DFT results

When WTa2ZrC4 [R3m] is calculated with r²SCAN, the E_form is -0.62 eV/atom.
We ran GGA-PBEsol on CuYBC [P4/nmm] and found that its E_form is -0.39 eV/atom.
When In5AgSe8 [P-42m] is calculated with WC, the E_form is -0.46 eV/atom.
Experimentally, Ga2S3 (Cc) has a formation enthalpy of -516 kJ/mol (298 K, thermochemical tables). When hexagonal Ga2S3 is calculated with HSE (remark: doubtful: it includes the strain energy of another functional's geometry), the E_form is -0.79 eV/atom.
We ran HSE on ZnCsBr3 [C2/m] and found that its E_form is -1.50 eV/atom.
We ran rVV10 on Zr3TaSe8 [R-3m] and found that its E_form is -1.14 eV/atom.
When Li4Cs4Se3S [Cm] is calculated with GGA-PBEsol (remark: doubtful: it relaxed to a cell whose proportions differ from the given one's by over 8%), the E_form is -1.02 eV/atom.
We ran GGA-PBEsol on HfBaAs2 [R-3m] and found that its E_form is -1.08 eV/atom.
When Cd2BeO3 [Cmc21] is calculated with SevenNet-l3i5 (machine-learned potential), the E_form is -1.56 eV/atom.
When WHfTe4 [Cm] is calculated with rev-vdW-DF2 (remark: doubtful: it includes the strain energy of another functional's geometry), the E_form is -0.26 eV/atom.
When TiAg4Te4 [I-42m] is calculated with GAM, the E_form is -0.14 eV/atom.
When RhSc3 [Pnma] is calculated with r²SCAN+D3(BJ), the E_form is -0.58 eV/atom.
When Al2AsN [Cm] is calculated with PET-OMAD-S (machine-learned potential), the E_form is -0.77 eV/atom.
We ran SevenNet-0 (machine-learned potential) on Cs2Cu2CrTe4 [C2/m] and found that its E_form is -0.55 eV/atom.
When Nb2BaO6 [C2/m] is calculated with LDA (remark: doubtful: it includes the strain energy of another functional's geometry), the E_form is -3.07 eV/atom.
When Al2InZr [I-4m2] is calculated with GGA-PBEsol, the E_form is -0.39 eV/atom.
When GaV4Ta4Ge3 [P2/m] is calculated with GGA-PBEsol, the E_form is -0.29 eV/atom.
When BaCa3Mg4P4H4 [I4mm] is calculated with vdW-DF3-opt2 (remark: doubtful: it includes the strain energy of another functional's geometry), the E_form is -0.83 eV/atom.
We ran r²SCAN+SOC on Pt5Y4Ca [P4/mmm] (remark: doubtful: it includes the strain energy of another functional's geometry) and found that its E_form is -1.19 eV/atom.
We ran LDA on Y3Ru2Au [P4/mmm] (remark: doubtful: it includes the strain energy of another functional's geometry) and found that its E_form is -0.52 eV/atom.
When SrTcO3 [C2/m] is calculated with MACE-MPA-0 (machine-learned potential), the E_form is -2.23 eV/atom.
We ran LDA on YAl2InN4 [C2/m] and found that its E_form is -1.21 eV/atom.
When Bi2AuMg6 [P-62m] is calculated with GGA-PBEsol, the E_form is -0.34 eV/atom.
When Sr2Ba2O3 [Cmm2] is calculated with N12, the E_form is -2.04 eV/atom.
We ran WC on PdNiSb [F-43m] (remark: doubtful: it includes the strain energy of another functional's geometry) and found that its E_form is -0.14 eV/atom.
When FeAsTe [P21/c] is calculated with SevenNet-l3i5 (machine-learned potential), the E_form is -0.25 eV/atom.
We ran GGA-PBEsol on TiNb3C2P2 [P3m1] and found that its E_form is -0.98 eV/atom.
We ran HSE on Ta3TiC3Si [Cm] (remark: doubtful: it includes the strain energy of another functional's geometry) and found that its E_form is -0.53 eV/atom.
We ran r²SCAN+D3(BJ)-ATM+SOC on VNb2C2 [C2/m] and found that its E_form is -0.65 eV/atom.
We ran vdW-DF2 on BiBaK [P63/mmc] (remark: doubtful: it includes the strain energy of another functional's geometry) and found that its E_form is -0.80 eV/atom.
We ran MACE-MPA-0 (machine-learned potential) on CaPdNiP2 [I-4m2] and found that its E_form is -0.81 eV/atom.
As measured, CrBaO4 (Pnma) has a formation enthalpy of -1428 kJ/mol (298 K). We ran HSE on CrBaO4 [I41/a] and found that its E_form is -2.24 eV/atom.